DFT results

Task: estimate the r2SCAN+U result for CoKCl3 (No. 167).
Answer: magnetic moment 0.0 Bohr magnetons per atom

Task: estimate the HSE06 hybrid DFT result for tetralithium silicate (Li4SiO4) (No. 137).
Answer: theoretical direct gap E_g^dir 7.15 eV and mass per unit volume 2.17 g/cm^3
When Li4SiO4 (orthorhombic) is measured, the density is 2.39 g/cm³ (299 K).

Task: estimate the r2SCAN meta-GGA result for CuPb2F6 (No. 63).
Answer: ΔH_f -2.3 eV per atom

Task: estimate the DFT (PBE) result for ScGd3S6 (No. 31).
Answer: mass per unit volume 5.55 g/cm^3, energy above the convex hull of competing phases 33 meV/atom and cohesive energy (E_coh) 5.38 eV per atom

Q: What does r2SCAN meta-GGA give for Ni3FeC (No. 221)?
A: The V/N is 10 Å3/atom.

Q: What does r2SCAN+rVV10 give for MnUO4 (R-3m)?
A: The maximum magnetic moment on an individual atom is 4.16 μB, the magnetisation μ_0M is 0.00 T and the energy by which FM order is favored over the best competing order is -8 meV per magnetic atom.

Q: What does r2SCAN meta-GGA give for Mn4Co3GaC (I4mm)?
A: The ΔH_f is -0.1 eV per atom.

Q: What does r2SCAN meta-GGA give for AlKS2 (No. 19)?
A: The V/N is 25 Å3/atom.

Q: What does r2SCAN+rVV10 give for NaRuWO6 (P21/m)?
A: The V/N is 12 Å3/atom.

Q: What does HSE06+D3 give for CuNaSe (No. 194) (remark: without LO-TO splitting)?
A: The top zone-centre optical mode is 232 cm-1.

Task: estimate the a learned potential, on a structure that the potential relaxed and DFT didn't result for Cu2Y2As (No. 65).
Answer: MLIP-relaxed volume (no DFT relaxation) 19.48 Å3/atom, E_f (MLIP energy and geometry, not DFT-relaxed) -0.644 eV per atom and energy relative to competing phases from a machine-learning potential, on a geometry optimized with the potential but not with DFT 214 meV/atom

Q: What does r2SCAN+rVV10 give for RhLa2I2 (No. 166)?
A: The ΔH_f is -1.3 eV per atom.

Task: estimate the r2SCAN meta-GGA result for Li2NiF4 (Imma).
Answer: magnetic moment 0.0 Bohr magnetons per atom

Q: What does r2SCAN+U give for TiFeO4 (No. 109)?
A: The ΔH_f is -2.3 eV per atom.

Task: estimate the HSEsol result for AlSb (F-43m).
Answer: V/N 29 Å3/atom
Measurements on AlSb (F-43m) find a volume of 28.86 Å³/atom (diffraction).

Q: What does PBEsol+DMFT at 600 K with U = 5.6 eV, J = 0.76 eV and a fixed double counting give for Fe3Ti2Si (No. 194) (u: 5.6, j: 0.76, double counting: fixed, kelvin: 600)?
A: The share of the density of states projected onto magnetic ions at the poorer gap edge in dynamical mean-field theory (0 if there is no gap or a wide band sets it) is 0.0 %.

Q: What does HSE06 hybrid DFT give for lutetium tellurate (Lu2TeO6) (No. 41)?
A: The V/N is 13 Å3/atom.

Q: What does HSE06+D3 give for LuBr3 (P63/mmc)?
A: The ΔH_f is -1.9 eV per atom.

Task: estimate the r2SCAN+rVV10 result for OsHf2Br2 (No. 139).
Answer: mass per unit volume 11.23 g/cm^3, energy above the convex hull of competing phases 326 meV/atom, cohesive energy (E_coh) 5.79 eV per atom and DOS at the Fermi level 0.65 per eV per atom

Task: estimate the r2SCAN meta-GGA result for ThPdSn (Pnma) (no spin).
Answer: V/N 24 Å3/atom

Task: estimate the r2SCAN meta-GGA result for PtSr (No. 62).
Answer: magnetic moment 0.0 Bohr magnetons per atom

Task: estimate the r2SCAN meta-GGA result for Ti2Ta4Ni3 (I4/mcm).
Answer: V/N 15 Å3/atom

Task: estimate the r2SCAN meta-GGA result for Pb2Tl2Pd (No. 128).
Answer: ΔH_f -0.1 eV per atom

Q: What does r2SCAN meta-GGA give for In2IrRh (No. 225)?
A: The V/N is 17 Å3/atom.